Simulation summary

According to DFT (r2SCAN), LaPt3Ga2 (space group P6/mmm) (biaxially strained by +1% in the (0001) plane) has a unit cell dimension a of 5.692 Å, a cell parameter along the c axis of 3.965 Å, a crystal density of 12.89 g/cm^3, a nearest-neighbor distance averaged over all atoms of 2.693 Å, a shortest Pt nearest-neighbour distance of 2.575 Å and a d_max from Pt to its first coordination shell of 2.846 Å. At the DFT (r2SCAN) level, Al (space group I-43d) shows a density of states within about 0.2 eV of the Fermi energy of 0.392 states/eV per atom. At the HSEsol level, CdI2-type HfSe2 shows a calculated minimum direct band gap of 2.090 eV. In experiments on HfSe2 (P-3m1), the smallest direct gap is 2.02 eV (1T, reflectivity). At the DFT-PBEsol level, Al12As9SbP2 (space group Pm) (+1.2% biaxial strain in the (010) plane) shows a calculated minimum direct band gap of 1.121 eV. According to DFT-PBE, RhCo (space group R-3m) (biaxially strained by +2.4% in the (11-20) plane) has a density of states within about 0.2 eV of the Fermi energy of 1.462 states/eV per atom, an average electron speed at the Fermi level of 3.403 10⁵ m/s, a spin polarization near the Fermi level of -39.91 %, a largest local spin magnetic moment μ_spin of 1.969 μ_B, an energy relative to the unstrained structure of 18.01 meV atom⁻¹ and an average in-plane stress (tensile positive) of 9.151 GPa. At the DFT-PBEsol level, RuCoPtAg (space group Pmmm) (4.5 GPa) shows a unit cell dimension a of 3.719 Å, a unit cell dimension b of 3.803 Å, a cell parameter along the c axis of 3.883 Å, a crystal density of 14.00 g/cm^3, a nearest-neighbor distance averaged over all atoms of 2.660 Å and a shortest Ru nearest-neighbour distance of 2.660 Å. At the HSE06@PBE level, In4AlGaSe3S3 (space group Cm) (biaxially strained by +1% in the (001) plane) shows a calculated minimum direct band gap of 1.931 eV. According to DFT-PBEsol, WTi3O8 (space group P2/m) (2.5 GPa) has a d_max from Ti to its first coordination shell of 1.995 Å and a volume change of -1.029 %.